Simulation summary

Within r2SCAN meta-GGA, SnSi5Ge6 (P3m1) is found to have a volume of 22.5 A^3/atom.
TiGe (titanium germanide) (F4̄3m) was studied in GGA-PBE, where its density ρ equals 4.011 g cm⁻³, its mean distance to the closest neighbouring atom equals 2.530 angstrom, its unit-cell parameter a equals 5.844 angstrom and its average Ti-site bond length (4 nearest neighbors) equals 2.530 angstrom. Experimentally, TiGe (orthorhombic, Pmm2) has a density of 5.86 g/cm³.
Within SevenNet-l3i5+D3(BJ) (machine-learned potential), As₂S₃ (arsenic(III) sulfide) (C2/m) is found to have a minimum optical phonon frequency ω_min at the Γ point (imaginary modes negative) of 62.41 cm^-1.
BaHfInSi₂ (barium hafnium indium silicide) (Cmmm) (at 0.5 GPa) was studied in PET-MAD-S 1.6 (machine-learned potential), where its volume equals 23.9 A^3/atom.
WZ indium phosphide was studied in GGA-PBE, where its density ρ equals 4.581 g cm⁻³, its mean distance to the closest neighbouring atom equals 2.577 angstrom, its unit-cell parameter a equals 4.206 angstrom, its cell length c equals 6.901 angstrom and its average In-site bond length (4 nearest neighbors) equals 2.580 angstrom. In the lab, InP (F-43m) shows a density of 4.79 g/cm³ (theoretical density). In the lab, InP (P63mc) shows a = 4.142, c = 6.801 Å (nanostructure, X-ray diffraction).
C15 ScAl₂ (Fd3̄m) (+4.5% biaxial strain in the (001) plane) was studied in PET-OMat-S (machine-learned potential), where its E_strain equals 42.22 meV/atom and its average in-plane stress (σxx + σyy)/2 (tensile > 0) equals 7.779 GPa.
Within PBEsol+U, Ba₂SrTi₃O₉ (barium strontium titanium oxide) (Amm2) is found to have an electron effective mass of 0.73 m_e.
Within GGA-PBEsol, Ta2TiSi6 (C222) is found to have a maximum distance from Ta to its first-shell neighbors of 2.767 angstrom.